compound, space group, case, theory, remark, result, measured
tetragonal CsRbTe, P4/nmm, +3% biaxial strain in the (001) plane, PBEsol+D3(BJ)-ATM, -, ΔE vs. the undeformed cell 5.729 meV atom⁻¹; average in-plane stress (tensile positive) 0.611 GPa, -
monoclinic Ag3TiF7, Cm, -, PBE0, -, theoretical minimum direct band gap 4.386 eV, -
MgO, P42/mnm, -, r2SCAN, -, "theoretical density 2.711 g cm⁻³; mean nearest-neighbor separation 1.951 Å; unit-cell edge length a 5.499 Å; c lattice constant 3.267 Å; ⟨d_NN⟩ (O site, 4-fold coordination) 1.973 Å", "MgO (periclase, cubic, Fm-3m): density 3.6 g/cm³"
tetragonal KSr2AsO, P4/mmm, -, SevenNet-l3i5+D3(BJ) (machine-learned potential), -, atomic volume 24.9 Å³ per atom, -
NiAu2CuSn2, Immm, at 16 GPa, r2SCAN, -, unit-cell edge length a 3.798 Å; b-axis length 4.026 Å; c lattice constant 12.45 Å; theoretical density 13.14 g cm⁻³; mean nearest-neighbor separation 2.605 Å; smallest first-neighbour distance of gold 2.558 Å, -
orthorhombic CdHg3SeTe3, Amm2, -, LDA, -, lowest zone-center optical phonon frequency (negative if imaginary) 16.95 1/cm, -
RbInO2, R-3m, -, BEEF-vdW, -, formation energy from the elements -1.55 eV atom⁻¹, -
trigonal CaCr2As2, P-3m1, -, rev-vdW-DF2, not the ground state, net magnetic moment μ 1.52 μ_B/atom, -
tetragonal SrMnAs, P4/nmm, -, rVV10, not the ground state, compression modulus 39 GPa, -
monoclinic KAg2PO3S, Cm, -, PBEsol, -, atomic volume 15.9 Å³ per atom, -
KHfO3, C2/m, -, rev-vdW-DF2, -, theoretical energy band gap 3.45 eV, -
triclinic BaAu2SiTe3Se, P1, -1.6% uniaxial strain along [100], HSE06, -, theoretical minimum direct band gap 1.347 eV; ΔE vs. the undeformed cell 0.684 meV atom⁻¹; uniaxial stress (tension positive) -0.410 GPa, -
tetragonal MnTe, I-4m2, -, HSE06, -, atomic volume 32.4 Å³ per atom, MnTe (P63/mmc): volume 24.89 Å³/atom (diffraction)
tetragonal ordered CaS0.5Se0.5, P-4m2, -, LDA, -, theoretical energy band gap 2.96 eV, -
tetragonal GaAl2PAs2, I-4m2, +1.2% biaxial strain in the (001) plane, PBEsol+SOC, -, theoretical minimum direct band gap 1.187 eV, -
orthorhombic CsH2I, Pmmn, -, HISS, -, theoretical energy band gap 5.84 eV, -